Simulation summary

At the GGA-PBEsol level, ordered Si2.5Ge0.5N4 (Cc) shows a cell volume per atom of 10.8 Å³/atom.
At the GGA-PBE level, PbGe3 (P6_3mc) shows a cell volume per atom of 28.4 Å³/atom.
As measured, SiC (R3m) at ambient pressure has a volume of 10.33 Å³/atom (diffraction). According to GGA-PBE, 4H-SiC (P63mc) (at 2 GPa) has a cell volume per atom of 10.4 Å³/atom.
According to GGA-PBE, MoFeB8 (C2/m) (-0.75% uniaxial strain along [010]) has a cell volume per atom of 7.9 Å³/atom.
At the PET-OMAD-S (machine-learned potential) level, In2BN3 (P63mc) shows a cell volume per atom of 12.3 Å³/atom.
At the r²SCAN level, Ti2GeSi (C222) shows a cell volume per atom of 16.5 Å³/atom.
According to GGA-PBEsol, ordered W0.25Mo0.75 (C2/m) (R-3m order) has a cell volume per atom of 15.4 Å³/atom.
At the DFT-LDA level, Y5N3P2 (R-3m) shows a cell volume per atom of 16.6 Å³/atom.
According to WC, SnCdS2 (R-3m) has a cell volume per atom of 21.7 Å³/atom.
At the r²SCAN level, InGaAl2As2Sb2 (Pm) (-2.4% biaxial strain in the (001) plane) shows a cell volume per atom of 26.5 Å³/atom.
In experiments on unstrained SiO2 (P6222), the volume is 13.23 Å³/atom (diffraction). At the GGA-PBEsol level, high quartz (silicon dioxide) (+1.5% biaxial strain in the (0001) plane) shows a cell volume per atom of 14.0 Å³/atom.
When FeO2 (P1) is measured, the volume is 14.21 Å³/atom (diffraction). At the GGA-PBE level, FeO2 (iron dioxide) (Fd-3m) shows a cell volume per atom of 10.7 Å³/atom.